According to r²SCAN+rVV10, CaPbBi2Mn4Al2O16 (space group Pm) has a largest atom-resolved magnetic moment of 2.45 Bohr magnetons, a μ0M of 0.00 T and a FM stabilisation energy against the most favourable competing order of -5 meV per magnetic atom.
According to r2SCAN meta-GGA, FePaGe (space group F-43m, cubic) has a largest atom-resolved magnetic moment of 1.35 Bohr magnetons, a μ0M of 0.20 T, a magnitude of the spin polarization at the Fermi level of 97 % and a FM stabilisation energy against the most favourable competing order of 9 meV per magnetic atom.
At the r2SCAN meta-GGA level, LiCa3CoO6 (space group R-3c) shows a largest atom-resolved magnetic moment of 1.40 Bohr magnetons, a μ0M of 0.19 T and a FM stabilisation energy against the most favourable competing order of 3.7 meV per magnetic atom.
According to r2SCAN meta-GGA, pyrochlore-type Bi₂Sr₂O₇ (remark: the magnetic order is undecided) has a largest atom-resolved magnetic moment of 0.27 Bohr magnetons, a μ0M of 0.02 T, a magnitude of the spin polarization at the Fermi level of 70 % and a FM stabilisation energy against the most favourable competing order of 2 meV per magnetic atom.
According to r2SCAN meta-GGA, HfSc₃N (space group P6₃/mmc, hexagonal) has a largest atom-resolved magnetic moment of 0.38 Bohr magnetons, a μ0M of 0.00 T, a magnitude of the spin polarization at the Fermi level of 0.00 % and a FM stabilisation energy against the most favourable competing order of -8 meV per magnetic atom.
According to r²SCAN+U, W₄Fe₂K₃Cs₉O₂₄ (space group P-3m1, trigonal) has a largest atom-resolved magnetic moment of 1.42 Bohr magnetons, a μ0M of 0.00 T and a FM stabilisation energy against the most favourable competing order of -1 meV per magnetic atom.
According to r2SCAN meta-GGA, FeGa (space group Pmna) has a largest atom-resolved magnetic moment of 2.56 Bohr magnetons, a μ0M of 0.00 T, a magnitude of the spin polarization at the Fermi level of 0.00 % and a FM stabilisation energy against the most favourable competing order of -4 meV per magnetic atom.
According to r2SCAN meta-GGA, CoScSi (space group Pnma, orthorhombic) has a largest atom-resolved magnetic moment of 0.58 Bohr magnetons, a μ0M of 0.00 T, a magnitude of the spin polarization at the Fermi level of 0.00 % and a FM stabilisation energy against the most favourable competing order of -11 meV per magnetic atom.
According to r²SCAN+rVV10, V2WMo2O12 (space group P21/c) has a largest atom-resolved magnetic moment of 1.40 Bohr magnetons, a μ0M of 0.00 T and a FM stabilisation energy against the most favourable competing order of -2 meV per magnetic atom.
At the r2SCAN meta-GGA level, GdLiSi₂N₄ (space group Pc, monoclinic) (remark: the magnetic order is undecided) shows a largest atom-resolved magnetic moment of 6.86 Bohr magnetons, a μ0M of 0.00 T and a FM stabilisation energy against the most favourable competing order of 0.0 meV per magnetic atom.
According to r2SCAN meta-GGA, AgBi2O6 (space group C2/m) has a largest atom-resolved magnetic moment of 0.41 Bohr magnetons, a μ0M of 0.00 T and a FM stabilisation energy against the most favourable competing order of -33 meV per magnetic atom.
According to r2SCAN meta-GGA, Ba3VO5 (space group P4/ncc) (remark: the magnetic order is undecided) has a largest atom-resolved magnetic moment of 0.70 Bohr magnetons, a μ0M of 0.00 T and a FM stabilisation energy against the most favourable competing order of 0.0 meV per magnetic atom.
According to r²SCANh, Sn₁₂EuSr₃O₁₆ (space group P-6, hexagonal) (remark: the magnetic order is undecided) has a largest atom-resolved magnetic moment of 6.84 Bohr magnetons, a μ0M of 0.14 T and a FM stabilisation energy against the most favourable competing order of -1 meV per magnetic atom.
According to r2SCAN meta-GGA, Li2Ni31O32 (space group R-3m) has a largest atom-resolved magnetic moment of 1.59 Bohr magnetons, a μ0M of 0.04 T and a FM stabilisation energy against the most favourable competing order of -161 meV per magnetic atom.
At the r²SCAN+rVV10 level, Bi₂CuBa₇ (space group Cmc2₁, orthorhombic) (remark: the magnetic order is undecided) shows a largest atom-resolved magnetic moment of 0.17 Bohr magnetons, a μ0M of 0.02 T and a magnitude of the spin polarization at the Fermi level of 27 %.
At the r2SCAN meta-GGA level, Al₂Mn₃Si₄ (space group C222, orthorhombic) shows a largest atom-resolved magnetic moment of 1.01 Bohr magnetons, a μ0M of 0.00 T and a FM stabilisation energy against the most favourable competing order of -23 meV per magnetic atom.
At the r2SCAN meta-GGA level, CrAlBeO₄ (space group P4₁22, tetragonal) shows a largest atom-resolved magnetic moment of 2.33 Bohr magnetons, a μ0M of 0.00 T and a FM stabilisation energy against the most favourable competing order of -124 meV per magnetic atom.
At the r²SCAN+U+rVV10 level, Cu₅O₅N (space group P-1, triclinic) shows a largest atom-resolved magnetic moment of 0.64 Bohr magnetons, a μ0M of 0.00 T and a FM stabilisation energy against the most favourable competing order of -43 meV per magnetic atom.
According to r2SCAN meta-GGA, TiCrIn5 (space group Cmmm) has a largest atom-resolved magnetic moment of 3.72 Bohr magnetons, a μ0M of 0.00 T, a magnitude of the spin polarization at the Fermi level of 0.00 % and a FM stabilisation energy against the most favourable competing order of -87 meV per magnetic atom.
At the r2SCAN meta-GGA level, Pt₂OsNi₉ (space group C2/m, monoclinic) shows a largest atom-resolved magnetic moment of 0.88 Bohr magnetons, a μ0M of 0.62 T, a magnitude of the spin polarization at the Fermi level of 34 % and a FM stabilisation energy against the most favourable competing order of 35.2 meV per magnetic atom.
According to r²SCAN+U, Mn2InSbO6 (space group P-1) has a largest atom-resolved magnetic moment of 4.21 Bohr magnetons, a μ0M of 0.00 T and a FM stabilisation energy against the most favourable competing order of -13.4 meV per magnetic atom. As measured, Mn2InSbO6 (alloy, R3) has an ordered moment of 3.2 μB (for Mn, 2 K, neutron powder diffraction).
According to r2SCAN meta-GGA, Zr6Fe9Al2Si (space group P63/mcm) has a largest atom-resolved magnetic moment of 2.32 Bohr magnetons, a μ0M of 0.00 T, a magnitude of the spin polarization at the Fermi level of 0.00 % and a FM stabilisation energy against the most favourable competing order of -4 meV per magnetic atom.
According to r²SCAN+U, TiCrLiO₄ (space group P4₁22, tetragonal) has a largest atom-resolved magnetic moment of 2.40 Bohr magnetons, a μ0M of 0.00 T and a FM stabilisation energy against the most favourable competing order of -22 meV per magnetic atom.
At the r2SCAN meta-GGA level, RuSr₂O₅ (space group Pnma, orthorhombic) shows a largest atom-resolved magnetic moment of 0.93 Bohr magnetons, a μ0M of 0.00 T and a FM stabilisation energy against the most favourable competing order of -21 meV per magnetic atom.
According to r2SCAN meta-GGA, Co3Al4 (space group R-3m) (remark: the magnetic order is undecided) has a largest atom-resolved magnetic moment of 0.42 Bohr magnetons, a μ0M of 0.14 T, a magnitude of the spin polarization at the Fermi level of 51 % and a FM stabilisation energy against the most favourable competing order of -1 meV per magnetic atom.
At the r²SCAN+U level, V₂NbO₆ (space group Pc, monoclinic) shows a largest atom-resolved magnetic moment of 1.41 Bohr magnetons, a μ0M of 0.36 T and a FM stabilisation energy against the most favourable competing order of 4.8 meV per magnetic atom.
According to r²SCAN+U, Mn₂Ca₂O₅ (space group Pbam, orthorhombic) has a largest atom-resolved magnetic moment of 3.15 Bohr magnetons, a μ0M of 0.00 T and a FM stabilisation energy against the most favourable competing order of -79 meV per magnetic atom.
At the r2SCAN meta-GGA level, Mn₅SiB₂ (space group I4/mcm, tetragonal) shows a largest atom-resolved magnetic moment of 2.39 Bohr magnetons, a μ0M of 1.39 T, a magnitude of the spin polarization at the Fermi level of 44 % and a FM stabilisation energy against the most favourable competing order of 56 meV per magnetic atom. Measurements on it find a saturation moment per atom of 0.7664 μB (polycrystal, 5 K, SQUID magnetometry).
According to HSE06 hybrid DFT, VCo₃Pb₂F₁₂ (space group R3, rhombohedral) has a largest atom-resolved magnetic moment of 2.64 Bohr magnetons, a μ0M of 0.00 T and a FM stabilisation energy against the most favourable competing order of -17 meV per magnetic atom.
According to r2SCAN meta-GGA, MoNb₄Ge₅Sb₅ (space group P4/nmm, tetragonal) has a largest atom-resolved magnetic moment of 0.48 Bohr magnetons, a μ0M of 0.00 T, a magnitude of the spin polarization at the Fermi level of 0.00 % and a FM stabilisation energy against the most favourable competing order of -6 meV per magnetic atom.
According to HSE06 hybrid DFT, AlGaLuGdO₆ (space group P-1, triclinic) (remark: the magnetic order is undecided) has a largest atom-resolved magnetic moment of 6.87 Bohr magnetons, a μ0M of 0.00 T and a FM stabilisation energy against the most favourable competing order of -1 meV per magnetic atom.
At the r2SCAN meta-GGA level, ZnPtCoTa (space group F-43m, cubic) shows a largest atom-resolved magnetic moment of 1.72 Bohr magnetons, a μ0M of 0.00 T, a magnitude of the spin polarization at the Fermi level of 0.00 % and a FM stabilisation energy against the most favourable competing order of -7 meV per magnetic atom.